intermetallic FeIr2Mg3 [P4/mmm, no. 123] was studied in GGA-PBEsol (remark: not the ground state), where its elastic constant C13 equals 93.30 GPa, its elastic constant C33 equals 203.2 GPa, its elastic constant C44 equals 81.38 GPa, its largest spin moment on one atom equals 2.673 μB and its Poisson's ratio (Hill average) equals 0.298.
hafnium vanadium oxide (HfV2O4) [Imma, no. 74] was studied in r²SCAN, where its formation energy equals -2.86 eV per atom.
Within GGA-PBEsol, hafnium titanium tin carbide (HfTiSn2C4) [P3m1, no. 156] (remark: without LO-TO splitting) is found to have a highest zone-center phonon of 726 cm⁻¹.
Lu3ScC2F4 [Cm, no. 8] was studied in r²SCAN (remark: doubtful), where its static dielectric constant equals 23.4.
As measured, In0.5Al0.5P (alloy, F-43m) has a refractive index of 2.9251 (film, at 1735.21 nm, spectroscopic ellipsometry at 1.735 µm). Within r²SCAN, ordered In0.5Al0.5P [P-4m2, no. 115] (-3% biaxial strain in the (100) plane) (remark: doubtful) is found to have a mean electronic relative permittivity of 8.296 and a long-wavelength refractive index (mean over directions) of 2.880.
SrTaIr2Al [I-4m2] was studied in DFT-LDA, where its formation energy equals -0.58 eV per atom.
Measurements on SrIn2O4 (tunnel structure, Pnma) find a band gap of 3.6 eV. Within r²SCAN, strontium indium oxide (SrIn2O4) [P21/m, no. 11] is found to have a theoretical band gap of 2.71 eV.
Within HSE, tantalum nickel germanide (TaNiGe2) [P4/mmm, no. 123] is found to have a theoretical band gap of 0.00 eV.
intermetallic InZrCu4 [F-43m, no. 216] was studied in MACE-MPA-0 (machine-learned potential) (remark: without LO-TO splitting), where its highest zone-center phonon equals 271 cm⁻¹.
IrPSe [Pmn21, no. 31] (on the lattice of IrPTe) was studied in HSEsol, where its theoretical band gap equals 1.13 eV.
intermetallic V5Pt [Cmmm, no. 65] was studied in optB88-vdW, where its density of states within about 0.2 eV of the Fermi level equals 0.887 states/eV per atom.
cesium sodium rhodium chloride (Cs2NaRhCl6) [Fm-3m, no. 225] was studied in vdW-DF-C09, where its volume equals 26.0 Å³ per atom.
Within r²SCAN, intermetallic Cd3Pt4In [I4/mmm, no. 139] is found to have a lowest optical phonon at the zone centre (negative if imaginary) of 66.76 cm⁻¹.
LiAgGa2S4 [I-42m] was studied in GGA-PBEsol, where its bulk modulus equals 59 GPa.
intermetallic Ti3VNiZn [Imm2, no. 44] was studied in HSE (remark: doubtful: it relaxed to a cell whose proportions differ from the given one's by over 8%), where its density of states within about 0.4 eV of the Fermi level equals 0.588 states/eV per atom and its energy of mixing from Ti4NiZn and V4NiZn in the P4/mmm structure equals 59.97 meV/atom.
aluminum rhodium fluoride (AlRhF6) [R-3, no. 148] (-3% uniaxial strain along [1-100]) was studied in B3PW91, where its theoretical smallest direct gap equals 4.550 eV.